{"formula": "Hg2SnSiBi4", "sg": "I-4", "xc": "HSEsol+SOC", "computed bandgap [eV]": 0.00}
{"formula": "MgSbS2I", "sg": "C2/m", "xc": "r²SCAN", "ε_s": 22.8}
{"formula": "In2PbI5Cl", "sg": "P1", "xc": "PBEsol", "density [g/cm3]": 5.276, "avg. NN distance r_NN [angstrom]": 2.879, "a-axis lattice constant [angstrom]": 7.638, "lattice constant b [angstrom]": 7.766, "lattice parameter c [angstrom]": 7.819, "avg. NN distance (I) [angstrom]": 2.924}
{"formula": "SrAu2ZnGa", "sg": "I-4m2", "xc": "PBEsol", "mean atomic volume [Å³/atom]": 21.1}
{"formula": "MgScSi2", "sg": "P4/mmm", "xc": "r2SCAN+D3(BJ)-ATM", "formation enthalpy [eV per atom]": -0.33}
{"formula": "AlSb", "case": "+0.75% shear strain between [110] and [001]", "xc": "LDA", "elastic strain energy [meV/atom]": 0.189, "stress in shear [GPa]": 0.285}
{"formula": "paramontroseite VO2", "sg": "Pnma", "case": "+2.4% biaxial strain in the (010) plane", "xc": "HSE06", "maximum local spin moment [Bohr magnetons]": 0.894, "elastic strain energy [meV/atom]": 10.62, "average in-plane normal stress (+ tensile, − compressive) [GPa]": 6.569}
{"formula": "Cs2Hg3Zr2S8", "sg": "P-1", "xc": "MACE-MPA-0+D3(BJ) (machine-learned potential)", "mean atomic volume [Å³/atom]": 29.3}
{"formula": "ScIrGa2", "sg": "Cmcm", "case": "-1.5% uniaxial strain along [010]", "xc": "r²SCAN", "maximum first-shell bond length around gallium [angstrom]": 3.221, "average strain perpendicular to the loading direction [%]": 0.551}
{"formula": "K2NbSbO6", "sg": "Fm-3m", "xc": "G0W0+BSE", "n at 589 nm including e–h interaction": 2.123}
{"formula": "LiBSnO4", "sg": "I-4", "xc": "DD-RSH-CAM", "computed bandgap [eV]": 6.69}
{"formula": "BaPtTe", "sg": "P-6m2", "xc": "HSE06", "density of electronic states g(E) within roughly 0.2 eV on either side of the Fermi level [states/eV per atom]": 0.043}
{"formula": "WPd2Ag", "sg": "P4/mmm", "xc": "PET-MAD-S 1.6 (machine-learned potential)", "K_0 [GPa]": 160}
{"formula": "Ba2ZnCdSn2", "sg": "C2/m", "xc": "PBEsol", "mean atomic volume [Å³/atom]": 31.7}
{"formula": "Ta3B4", "sg": "Immm", "xc": "SOGGA", "mean atomic volume [Å³/atom]": 10.2, "experiment": "volume 10.30 Å³/atom (diffraction)"}
{"formula": "Ga2Se3", "sg": "Cmc21", "xc": "LDA", "formation enthalpy [eV per atom]": -0.50, "experiment": "Ga2Se3 (cubic, F-43m): formation enthalpy -408.8 kJ/mol, or -0.8474 eV/atom (298 K)"}
{"formula": "AlVO4", "sg": "P2/c", "xc": "r²SCAN", "electron band mass [m_e]": 2.01}
{"formula": "vacancy-ordered double perovskite Cs2HfCl6", "xc": "PBEsol", "softest optical mode frequency at q = 0 (negative if unstable) [cm^-1]": 45.34}
{"formula": "W2Nb2GeSi7", "sg": "P4mm", "xc": "HSE12", "mean atomic volume [Å³/atom]": 14.0}
{"formula": "In2BC2", "sg": "I4/mmm", "xc": "PET-OMat-S (machine-learned potential)", "Voigt–Reuss–Hill shear modulus [GPa]": 48.85, "Young's modulus E in the Hill approximation [GPa]": 124.0, "elastic modulus C11 [GPa]": 163.9, "elastic modulus C12 [GPa]": 31.63, "elastic modulus C13 [GPa]": 45.27, "elastic modulus C33 [GPa]": 255.1}
{"formula": "PbZn3O4", "sg": "P-4m2", "xc": "r²SCAN", "remark": "without LO-TO splitting", "top zone-centre optical mode [cm^-1]": 496}
{"formula": "W2O2I3Br5", "sg": "P1", "xc": "r2SCAN+rVV10", "frequency of the highest optical mode at Γ in the computed cell [cm^-1]": 900.5}
{"formula": "elpasolite Cs2LiLaCl6", "sg": "Fm-3m", "xc": "HSE06", "density [g/cm3]": 3.306, "avg. NN distance r_NN [angstrom]": 2.876, "a-axis lattice constant [angstrom]": 10.79, "mean La-site bond distance (CN = 6) [angstrom]": 2.769, "experiment": "a = 10.724 Å (elpasolite (cubic K2NaAlF6 type), powder X-ray diffraction); Cs2LiLaCl6 (elpasolite, Fm-3m): density 3.3 g/cm³ (single crystal, Ce-doped)"}
{"formula": "Cd2Mn5Te7", "sg": "R3m", "xc": "HSE06", "remark": "not the ground state", "net magnetization [μ_B/atom]": 1.79}